In experiments on unstrained LiPdGa2 (Fm-3m), the volume is 13.87 Å³/atom (diffraction). We ran DFT (PBE) on LiPdGa2 (Fm-3m) ((001) in-plane biaxial strain of +2.4%) and found that its V/N is 15.0 A^3/atom.